Calculated properties

compound & space group & case & functional & remark & result & measured \\
\hline
hexagonal WZrS$_4$ & P$\bar{6}$m2 & - & PBE+D3(BJ) & - & lowest optical phonon frequency at Γ (imaginary shown as negative) 24.88 1/cm & - \\
orthorhombic CuBiH$_4$ & Cmmm & under 2 GPa pressure & rev-vdW-DF2 & - & total density of states (TDOS) at E$_F$ 0.202 states/eV per atom & - \\
PbFCl-type BaFI & - & - & PW91 & - & effective mass of electrons 0.50 m₀ & - \\
MnZrO3 & R3c & -2% biaxial strain in the (0001) plane & rigid-ion Morse (force field) & - & ΔE vs. the undeformed cell 8.357 meV atom⁻¹; half-trace of the in-plane stress tensor (compression negative) -5.480 GPa & - \\
orthorhombic Pb$_2$TiHfO$_6$ & Amm2 & - & GGA-PBEsol & - & average nearest-neighbor distance ⟨d$_{NN}$⟩ 2.041 angstrom; cell parameter a 4.018 angstrom; b 7.986 angstrom & - \\
cubic Sc$_3$YN & Pm$\bar{3}$m & - & PET-OMat-S (machine-learned potential) & - & E$_{form}$ -0.5 eV/atom & - \\
HfMoN2 & P-6m2 & - & SCAN & - & density of states within about 0.2 eV of the Fermi energy 0.227 states/eV per atom; ⟨v$_F$⟩ 2.231 10⁵ m/s & - \\
calcite (calcium carbonate) & - & - & PBE+D3 & - & atomic volume 12 Å³ per atom & volume 12.23 Å³/atom (298 K, diffraction) \\
Ba2SrTi3O9 & P4/mmm & -4.5% uniaxial strain along [100], other dimensions held & r²SCAN & - & average nearest-neighbor distance ⟨d$_{NN}$⟩ 2.097 angstrom; minimum distance from O to its nearest neighbors 1.896 angstrom; distance from O to its farthest first-shell neighbor 2.013 angstrom & - \\
YLuAl2O6 & I-42m & - & LDA & - & harmonic mean of the directional hole effective masses 1.015 m₀ & - \\
tetragonal Ti$_2$CoAl & P4/mmm & - & MACE-MPA-0 (machine-learned potential) & - & bulk modulus B$_0$ 138 GPa & - \\
hexagonal MgIn$_2$HfO$_6$ & P$\bar{6}$m2 & - & GGA-PBE & - & effective mass of electrons 0.71 m₀ & - \\
rhombohedral ordered W$_{0.5}$Mo$_{0.5}$S$_2$ & R3m & - & GFN1-xTB (tight binding) & doubtful: it relaxed to a cell whose proportions differ from the given one's by over 8% & atomic volume 17 Å³ per atom & - \\
metallic silver (Ag) & - & - & GGA-PBE & - & bulk modulus B$_0$ 93 GPa & bulk modulus 100.7 GPa (298 K, isothermal) \\
rhombohedral lanthanum aluminium oxide & R$\bar{3}$c & under 3 GPa pressure & GGA-PBEsol & doubtful & harmonic mean of the directional hole effective masses 1.624 m₀ & - \\
fcc elemental ruthenium & - & - & GGA-PBE & - & density of states within about 0.2 eV of the Fermi energy 1.122 states/eV per atom; ⟨v$_F$⟩ 6.639 10⁵ m/s & - \\
rhombohedral RbLuPI & R3m & under 4 GPa pressure & GGA-PBE & doubtful & harmonic mean of the directional hole effective masses 0.850 m₀ & - \\
orthorhombic ordered Sn$_{0.25}$Ge$_{0.75}$O$_2$ & Cmmm & - & GGA-PBE & - & cell parameter a 6.419 angstrom; b 6.513 angstrom; c-axis length 5.999 angstrom; density 6.152 g/cm³; average nearest-neighbor distance ⟨d$_{NN}$⟩ 1.928 angstrom & - \\
MnTe & P63/mmc & - & rSCAN & - & calculated band gap 0.2 eV & band gap 1.3 eV (NiAs type) \\
monoclinic ZnNSe$_3$ & C2/m & under 3 GPa pressure & PBE+D3(BJ) & - & distance from Zn to its farthest first-shell neighbor 2.604 angstrom; volume change -6.442 % & - \\
MoTiNb2O8 & No. 8 & - & PET-OMat-S (machine-learned potential) & not the ground state & atomic volume 14 Å³ per atom & - \\
half-Heusler TiCoAs & F$\bar{4}$3m & shear strain of +1.5% between the [001] and [110] directions & GW (G0W0@PBE) & - & calculated band gap 1.6 eV & - \\
monoclinic HfSnS$_3$Se & Cm & (001) biaxial strain, ε$_∥$ = +2%, ε$_⊥$ = 0 & rev-vdW-DF2 & doubtful & density of states within about 0.2 eV of the Fermi energy 0.152 states/eV per atom & - \\
ZrWMo4N6 & P3m1 & +1.5% uniaxial strain along [1-100] & GGA-PBEsol & - & atomic volume 10 Å³ per atom & - \\